DFT results

1. Al1 Ga1 N2 (#156), -1% biaxial strain in the (0001) plane: HSE06@PBE calculated smallest direct gap 3.936 eV
2. Cr1 Mo1 N2 (#164), +2.25% uniaxial strain along [1-100], other dimensions held: PBE density of states within about 0.2 eV of the Fermi level 0.679 states/eV per atom, mean Fermi velocity 4.326 10⁵ m/s
3. SrFe2TiO6 (R3): PBE+U calculated band gap 1.94 eV
4. Pb3SnTi2O9 (Pmm2): HSE06 (remark: doubtful: the step to a band edge, which was taken from another method's bands, may not hold here) calculated band gap 3.46 eV
5. GaAlSb2 (P3m1): PET-OMat-S (machine-learned potential) (remark: without LO-TO splitting) highest zone-center phonon 303 cm⁻¹
6. Cl2 P2 V1 Zr1, 2D sheet, on the lattice of ZrVAs2Cl2: revPBE (remark: doubtful) work function 4.94 eV
7. As3 I3 Sc1 V1 (#6), -2.4% biaxial strain in the (001) plane: PBE+D3(BJ) longest distance from V to its first shell of neighbours 2.846 Å, strain normal to the (001) plane 1.972 %
8. AlPO4 (I-4), -2.25% biaxial strain in the (001) plane, other dimensions held: PBEsol (remark: without LO-TO splitting) highest zone-center phonon 1085 cm⁻¹
9. Al1 Bi1 O6 Sc2 (#187), at 16 GPa: PBE hole mass (harmonic mean over directions) 0.969 m_e
10. Li2 Mg1 O6 Si2 (#148), at 3 GPa: rigid-ion Morse (force field) volume 9.1 Å³ per atom
11. Fe1 Pd3 (#221), on the lattice of Ni3Fe: SevenNet-0 (machine-learned potential) shear modulus (Hill average) 148.1 GPa, Young's modulus (Hill average) 370.1 GPa, elastic constant C11 399.4 GPa, elastic constant C12 169.3 GPa, elastic constant C44 175.4 GPa, Poisson's ratio (Hill average) 0.249
12. Cs2S3 (Cmc21), -2% biaxial strain in the (010) plane: PBEsol calculated smallest direct gap 1.400 eV
13. hcp Li (P63/mmc), +3.6% biaxial strain in the (11-20) plane: PBEsol strain normal to the (11-20) plane -2.439 %
14. double perovskite Na2LiAlH6, -2% uniaxial strain along [110]: PBEsol lowest optical phonon at the zone centre (negative if imaginary) -313.6 cm⁻¹, mean electronic relative permittivity 3.775, long-wavelength refractive index (mean over directions) 1.943
15. Bi1 Br6 Cu1 K2 (#225), on the lattice of K2CuBiI6: PBEsol hole mass (harmonic mean over directions) 0.583 m_e
16. titanium(IV) carbide (#225), on the lattice of HfC: r²SCAN calculated band gap 0.00 eV
17. ScBN2 (Cm): LDA (remark: doubtful: it includes the strain energy of another functional's geometry) formation energy -1.59 eV per atom
18. C1 Ge2 Sn9 (#156): PBEsol volume 29.5 Å³ per atom
19. NiAs-type NiTe (P63/mmc), -0.5% biaxial strain in the (0001) plane: r²SCAN volume 18.2 Å³ per atom; vs lab value: unstrained NiTe (P63/mmc): volume = 18.45 Å³/atom (diffraction)
20. ZrTiO4 (P-4m2): PBE formation energy -3.09 eV per atom; vs lab value: ZrTiO4 (Pbcn): formation enthalpy = -2024.1 kJ/mol (298 K)
21. In1 O4 Sc1 Zn1 (#160), -1% uniaxial strain along [11-20]: LDA mean transverse strain 0.379 %
22. Ga2 In1 P3 (#119), +0.75% biaxial strain in the (110) plane: HSE06@PBE calculated smallest direct gap 1.962 eV
23. elemental ruthenium (#225): LDA bulk modulus 356 GPa; vs lab value: Ru (hcp, P63/mmc): bulk modulus = 320.8 GPa
24. Sn4S7Te (R3m): SevenNet-l3i5 (machine-learned potential) volume 25.7 Å³ per atom
25. Al1 As6 Ga5 (#156), +1.6% uniaxial strain along [1-100]: PBE energy relative to the unstrained cell 1.924 meV/atom, uniaxial stress, positive in tension 1.637 GPa
26. Hf1 O8 Si2 Sn1 (#119), -1% biaxial strain in the (001) plane: MACE-MPA-0 (machine-learned potential) energy relative to the unstrained cell 2.409 meV/atom, mean in-plane stress, positive in tension -3.594 GPa
27. AuZn3 (R-3m): PBEsol (remark: doubtful: it includes the strain energy of another functional's geometry) formation energy -0.03 eV per atom; vs lab value: AuZn3 (Pm-3n): formation enthalpy = -93.8 kJ/mol (298 K)
28. Co1 Ge2 Ni1 Si2 (#166): LDA volume 13.5 Å³ per atom
29. 3C-carborundum: r²SCAN energy relative to the P3m1 structure -0.08 meV/atom
30. C1 Cr2 Mn2 (#123): PBE density of states within about 0.2 eV of the Fermi level 1.153 states/eV per atom
31. aluminium antimonate (#152), +3% biaxial strain in the (0001) plane: PBE+D3 energy relative to the unstrained cell 4.005 meV/atom, mean in-plane stress, positive in tension 1.388 GPa
32. GaAl2As3 (I-4m2), -1% uniaxial strain along [001]: HSE06@PBE calculated band gap 1.96 eV